Formula, Symmetry, Case, Theory, Remark, Result, observed
MgTe, #36, -, DFT-PBEsol, -, bulk modulus 36 GPa, -
ZrScNi₄Si₄, #65, -, PET-OMAD-S (machine-learned potential), -, transverse speed of sound in a polycrystal 3.287 km/s; elastic Debye temperature 460.6 K, -
delafossite CuRhO2, R-3m, "+1.6% biaxial strain in the (0001) plane, other dimensions held", hybrid DFT (HSE06), -, calculated smallest direct gap 3.010 eV, -
3C-SiC, #216, -, GW (G₀W₀@PBEsol), -, calculated band gap 2.23 eV, "band gap = 2.36 eV (3C, approximate)"
zinc-blende InP, F-43m, -1.2% uniaxial strain along [111], GFN1-xTB (tight binding), -, volume 26.5 Å³/atom, unstrained InP (F-43m): volume = 25.27 Å³/atom (diffraction)
InYAl2N4, I-4, -, mBJ, doubtful, hole mass (harmonic mean over directions) 1.661 m_e, -
CuScO₂, #166, -, vdW-DF-C09, -, calculated smallest direct gap 1.800 eV, "CuScO2 (3-layer polytype, R-3m): optical gap = 3.88 eV (powder, UV-vis absorption spectra)"
CdZnSSe, #156, -, DFT (LDA), -, electron effective mass 0.10 m_e, -
NbAs, #109, at 10 gigapascals, DFT-PBEsol, without LO-TO splitting, highest zone-center phonon 300 cm-1, "NbAs (body-centred tetragonal, non-centrosymmetric (C4v), I41md) at ambient pressure: highest zone-centre phonon = 275 cm⁻¹ (single crystal, 300 K, Raman spectroscopy)"
Sc₂GaN₃, #139, -4.5% strain applied along the [001] axis, mBJ, -, hole mass (harmonic mean over directions) 0.444 m_e, -
beta-Sn, I41/amd, +1% biaxial strain in the (001) plane, GFN1-xTB (tight binding), -, "energy relative to the unstrained cell 3.492 meV/atom; mean in-plane stress, positive in tension 2.523 GPa", -
Ti₂Fe, #140, -, PET-OMAD-S (machine-learned potential), -, bulk modulus 138 GPa, -
GaBPSb, #156, +4.5% biaxial strain parallel to (0001), MACE-MPA-0+D3(BJ) (machine-learned potential), -, "energy relative to the unstrained cell 43.05 meV/atom; mean in-plane stress, positive in tension 6.914 GPa", -
NaHF₂, #166, -, DFT (LDA), doubtful: it includes the strain energy of another functional's geometry, formation energy -2.44 eV/atom, formation enthalpy = -906 kJ/mol (298 K)
CsO₃Br, #160, -, DFT-PBEsol, -, bulk modulus 18 GPa, -
rock-salt CaS, -, -, DFT-PBE, -, calculated band gap 2.40 eV, band gap = 4.4 eV (indirect)
HfSnSe4, I-4, -, HSE06@PBE, -, calculated band gap 1.68 eV, -
BeHgS₂, #115, -, GLLB-SC, -, hole mass (harmonic mean over directions) 0.390 m_e, -
sphalerite (ZnS), -, +1.6% biaxial strain parallel to (001), Stillinger-Weber (force field), -, "energy relative to the unstrained cell 2.569 meV/atom; mean in-plane stress, positive in tension 1.302 GPa", -
NiRhAl₂, #123, -, DFT-PBE, -, lowest optical phonon at the zone centre (negative if imaginary) 145.7 cm⁻¹, -
rock-salt BaS, #225, +1.6% biaxial strain parallel to (001), DFT-PBEsol, -, volume 32.9 Å³/atom, unstrained BaS (Fm-3m): volume = 32.58 Å³/atom (diffraction)
wurtzite AlN, P63mc, -, DFT-PBE, without LO-TO splitting, highest zone-center phonon 708 cm-1, "AlN (F-43m): highest zone-centre phonon = 646 cm⁻¹ (film, infrared spectroscopic ellipsometry)"
GaYN₂, #115, -, DFT-PBEsol, without LO-TO splitting, highest zone-center phonon 601 cm-1, -
CdCl2-type CdBr2, R-3m, -, rev-vdW-DF2, -, lowest optical phonon at the zone centre (negative if imaginary) 75.78 cm⁻¹; mean lattice thermal conductivity at 300 K 1.633 W/(m K); lattice thermal conductivity across the c axis at 300 K 2.088 W/(m K); lattice thermal conductivity along the c axis at 300 K 0.723 W/(m K); mean lattice thermal conductivity at 300 K with a single isotope of each element 1.638 W/(m K), -